Within HSE06, the point defect Sb_Si (site 2 of 2) in HfSiC2 (P3m1) (on 1 of 8 sublattice sites) is found to have a calculated widest gap near the Fermi level of 1.286 eV, a calculated gap between filled and empty levels of 0.000 eV, a net spin moment of the cell of 1 μB and a largest spin moment on one atom of 0.107 μB.

In the lab, GaTe0.5Se0.5 (alloy, monoclinic, C2/m) shows a band gap of 1.8 eV (nanostructure, photoluminescence). Ga2TeSe (P-6m2) was studied in HSE06@PBE, where its calculated widest gap near the Fermi level equals 0.863 eV and its calculated gap between filled and empty levels equals 0.863 eV.

indium gallium arsenide (InGa2As3) (Pm) was studied in r2SCAN, where its calculated widest gap near the Fermi level equals 0.391 eV and its calculated gap between filled and empty levels equals 0.391 eV.

A neutral Y-on-In antisite in Y2InN3 (P-3m1) (24-atom cell) was studied in revPBE, where its calculated widest gap near the Fermi level equals 1.023 eV and its calculated gap between filled and empty levels equals 1.023 eV.

magnesium zinc oxide (MgZn5O6) (Cm) was studied in RPBE, where its calculated widest gap near the Fermi level equals 1.500 eV and its calculated gap between filled and empty levels equals 1.500 eV.

In the lab, SiO2 (P42/mnm) shows an optical gap of 8.75 eV (single crystal, 290 K, optical absorption threshold). rutile-type silicon dioxide was studied in PBEsol, where its calculated widest gap near the Fermi level equals 5.467 eV and its calculated gap between filled and empty levels equals 5.467 eV.

Within r2SCAN, mercury zinc sulfide (Hg2Zn3S5) (Cm) is found to have a calculated widest gap near the Fermi level of 0.691 eV and a calculated gap between filled and empty levels of 0.691 eV.

The neutral point defect Va_Rb (4-fold site) in rubidium tin oxide (Rb2SnO2) (P2_12_12_1) (supercell of 40 atoms) was studied in r2SCAN, where its calculated widest gap near the Fermi level equals 2.655 eV and its calculated gap between filled and empty levels equals 0.000 eV.